Simulation summary

| Crystal | Space group | System | measured | Method | Remark | Result |
|---|---|---|---|---|---|---|
| zinc-blende gallium arsenide | - | (110) slab, t_film = 4.1 Å | electron affinity = 4.07 eV (single crystal, (110) face, photoelectric threshold minus gap) | revPBE+D3 | - | EA 3.35 eV |
| Fe2CoNi | P4/mmm | - | - | MACE-MPA-0 (machine-learned potential) | - | elastic tensor component C44 95.50 GPa; polycrystalline Poisson's ratio ν (Hill average) 0.350; longitudinal wave speed cL in a polycrystal 5.133 km s⁻¹; speed of sound (shear waves, polycrystal) 2.465 km s⁻¹; θD from the mean sound velocity 365.2 K |
| trigonal strontium disilicide (SrSi2) | P-3m1, No. 164 | - | SrSi2 (SrSi2 type, P4332): bulk modulus = 50.3 GPa | PET-OMAD-S (machine-learned potential) | - | bulk modulus 55 GPa |
| rhombohedral yttrium orthoaluminate (YAlO3) | R-3c, No. 167 | (11-20) slab, t_film = 10.5 Å | - | HSEsol | - | calculated minimum vertical band gap 5.660 eV |
| orthorhombic ordered Ga0.5Al0.5N | Pmn2_1, No. 31 | oxygen atom occupying a nitrogen lattice site (next to 1 Al and 3 Ga), 1 out of 16 | - | GGA-PBE | doubtful: it includes the strain energy of another functional's geometry | energy of substitution -0.51 eV |
| Bi2Te2S | R3m | sheet, 2 layers | - | SevenNet-l3i5+D3(BJ) (machine-learned potential) | - | cleavage energy Ecl 0.44 J m-2 |
| orthorhombic Ir5CoAl6 | Cmmm, No. 65 | - | - | GGA-PBE | - | net magnetic moment μ 0.05 μB/atom |
| cubic Y2O3 | Ia-3 | Sc substituting for Y (site 2 of 2), 1 in 16 | - | SevenNet-l3i5 (machine-learned potential) | - | energy of substitution 0.19 eV |
| monoclinic In2GaAlP4 | Cm, No. 8 | (010) slab, t_film = 8.0 Å | - | GGA-PBEsol | - | EA 4.15 eV |
| monoclinic zirconia | - | - | volume = 11.88 Å³/atom (diffraction) | PET-OMAD-S (machine-learned potential) | - | average volume per atom 11.6 Å^3/atom |
| cubic beryllium telluride (BeTe) | F-43m, No. 216 | (110) slab, t_film = 7.9 Å | - | GGA-PBEsol | - | IP 5.33 eV |
| tetragonal Sc2S2Se | I-4m2, No. 119 | - | - | r²SCAN | doubtful: the cell is unstable against strain in DFT | Hill shear modulus 14.23 GPa; Young's modulus (Voigt–Reuss–Hill average) 39.99 GPa; elastic tensor component C11 106.9 GPa; elastic tensor component C12 37.50 GPa; elastic tensor component C13 51.34 GPa; elastic tensor component C33 152.4 GPa |
| rhombohedral BiSbSe2Te | R3m, No. 160 | 2D slab, 2-layer slab | - | r²SCAN+rVV10 | doubtful | EA 4.75 eV |
| cubic indium nitride | - | (110) slab, t_film = 14.1 Å | - | r²SCAN | - | IP 5.30 eV |
| hexagonal tin (Sn) | P6_3/mmc, No. 194 | substitutional phosphorus atom (site 1 of 2), P doping level: 12.5% | - | AM05 | doubtful | density of states N(E) averaged over approximately EF ± 0.4 eV 0.207 states/eV per atom |
| strontium carbide-I | - | lanthanum atom occupying a strontium lattice site, 1 out of 8 | - | rVV10 | doubtful: the moment doesn't fit the electron count, so bands are partly filled on this k-mesh | total spin magnetic moment of the cell 0.555 μ_B; maximum spin magnetic moment on a single atom 0.034 μ_B |
| SnSeS | - | film with its surfaces parallel to the (110) planes, approximately 8 Å thick, {100} in cubic notation | - | GGA-PBEsol | - | IP 5.82 eV |
| ringwoodite (magnesium orthosilicate) | - | - | a = 8.085 Å (spinel) | GGA-PBE | - | cell parameter a 8.149 Å |
| Al3Ni | Pm-3m | (111) surface, 6.7 Å film | - | GGA-PBEsol | - | work function 4.24 eV |
| HfTi3N4 | Pm-3m | neutral O interstitial, 32-atom cell, from the pure elements | - | SevenNet-l3i5 (machine-learned potential) | - | formation energy E_f 0.01 eV |
| orthorhombic ordered In0.5Ga0.5N | Pmn2_1, No. 31 | (100) slab, t_film = 8.5 Å | - | HSE06@PBE | - | IP 6.25 eV |
| monoclinic Ca4GeN4 | P2_1/c, No. 14 | lead atom occupying a germanium lattice site, 1 out of 4 | - | HSE | - | calculated largest energy gap near the Fermi level 2.253 eV; calculated HOMO-LUMO energy gap ΔEHL 2.253 eV |
| rhombohedral manganese selenide (MnSe) | R-3m, No. 166 | neutral selenium vacancy, cell size N_atoms = 28 | - | r²SCAN+rVV10 | - | total spin magnetic moment of the cell 0.000 μ_B; maximum spin magnetic moment on a single atom 4.372 μ_B |
| orthorhombic Sn2PbHgSeTe3 | Amm2, No. 38 | - | - | GGA-PBEsol | - | average volume per atom 30.3 Å^3/atom |